Q: What does Boltzmann equation in r2SCAN give for BeZnGe2As4 (I-4, no. 82)?
A: The highest-to-lowest directional ratio of lattice thermal conductivity κ_l at 300 K obtained by solving the BTE with r2SCAN force constants is 1.13, the r2SCAN BTE phonon thermal conductivity κ_ph in the direction of poorest heat conduction at 300 K is 26.01 W/(m·K), the mean phonon Γ/ω (r2SCAN, 300 K) is 0.4 % and the directionally averaged lattice thermal conductivity κ_L at 300 K from the r2SCAN phonon BTE is 28.27 W/(m·K).

Q: What does Boltzmann equation in r2SCAN+rVV10 give for CdGa2SnAs4 (I-42m, no. 121)?
A: The highest-to-lowest directional ratio of lattice thermal conductivity κ_l at 300 K obtained by solving the BTE with r2SCAN force constants is 1.14, the r2SCAN BTE phonon thermal conductivity κ_ph in the direction of poorest heat conduction at 300 K is 10.79 W/(m·K), the mean relative phonon linewidth at 300 K (dispersion-corrected r2SCAN) is 1.0 % and the directionally averaged lattice thermal conductivity κ_L at 300 K from the r2SCAN phonon BTE is 11.77 W/(m·K).

Q: What does Boltzmann equation in r2SCAN give for Y4Ga2O (P2_1/m, no. 11) (remark: without scattering by electrons or spins; metallic, and in good metals electrons carry most of the heat; the lattice part leaves out scattering by electrons, so may be too high)?
A: The highest-to-lowest directional ratio of lattice thermal conductivity κ_l at 300 K obtained by solving the BTE with r2SCAN force constants is 1.54, the r2SCAN BTE phonon thermal conductivity κ_ph in the direction of poorest heat conduction at 300 K is 2.22 W/(m·K) and the directionally averaged lattice thermal conductivity κ_L at 300 K from the r2SCAN phonon BTE is 2.70 W/(m·K).

Task: estimate the Boltzmann equation in r2SCAN result for ZrCuSiAs-type LaZnAsO.
Answer: highest-to-lowest directional ratio of lattice thermal conductivity κ_l at 300 K obtained by solving the BTE with r2SCAN force constants 2.43, r2SCAN BTE phonon thermal conductivity κ_ph in the direction of poorest heat conduction at 300 K 3.16 W/(m·K), mean phonon Γ/ω (r2SCAN, 300 K) 2.0 % and directionally averaged lattice thermal conductivity κ_L at 300 K from the r2SCAN phonon BTE 6.17 W/(m·K)

Task: estimate the Boltzmann equation in r2SCAN+rVV10 result for MgCd3S4 (P-43m, no. 215).
Answer: highest-to-lowest directional ratio of lattice thermal conductivity κ_l at 300 K obtained by solving the BTE with r2SCAN force constants 1.00, r2SCAN BTE phonon thermal conductivity κ_ph in the direction of poorest heat conduction at 300 K 7.79 W/(m·K), mean relative phonon linewidth at 300 K (dispersion-corrected r2SCAN) 1.3 % and directionally averaged lattice thermal conductivity κ_L at 300 K from the r2SCAN phonon BTE 7.79 W/(m·K)

Q: What does Boltzmann equation in r2SCAN give for InCr(BO3)2 (R-3, no. 148) (remark: without scattering by spins)?
A: The highest-to-lowest directional ratio of lattice thermal conductivity κ_l at 300 K obtained by solving the BTE with r2SCAN force constants is 1.20, the r2SCAN BTE phonon thermal conductivity κ_ph in the direction of poorest heat conduction at 300 K is 18.49 W/(m·K) and the average lattice thermal conductivity at 300 K (r2SCAN) is 21.0 W/(m·K).

Q: What does Boltzmann equation in r2SCAN give for cubic trihafnium tetranitride (I-43d, no. 220)?
A: The highest-to-lowest directional ratio of lattice thermal conductivity κ_l at 300 K obtained by solving the BTE with r2SCAN force constants is 1.00, the r2SCAN BTE phonon thermal conductivity κ_ph in the direction of poorest heat conduction at 300 K is 6.77 W/(m·K) and the mean phonon Γ/ω at 300 K (r2SCAN BTE) is 1.37 %.

Task: estimate the Boltzmann equation in r2SCAN result for Gd3GaO6 (Cmc21) (remark: without scattering by spins).
Answer: highest-to-lowest directional ratio of lattice thermal conductivity κ_l at 300 K obtained by solving the BTE with r2SCAN force constants 1.53, r2SCAN BTE phonon thermal conductivity κ_ph in the direction of poorest heat conduction at 300 K 4.06 W/(m·K) and average lattice thermal conductivity at 300 K (r2SCAN) 5 W/(m·K)
Experiment gives it a thermal conductivity of 3.2 W/(m K) (polycrystal, 98% dense, 295 K, laser flash).